First-principles data

As measured, ScAl3 (Pm-3m) has a linear thermal expansion coefficient of 16 10⁻⁶/K (polycrystal, 298 to 1173 K, push-rod dilatometry). PBEsol, quasi-harmonic to first order predicts that L12 ScAl3 has an average αL (PBEsol, 300–1000 K) of 14.2 ppm/K, a PBEsol coefficient of linear thermal expansion (CLTE) at 300 K, averaged over the three axes of 13.0 ppm/K and a GGA-PBEsol mean Grüneisen coefficient at 300 K of 1.58.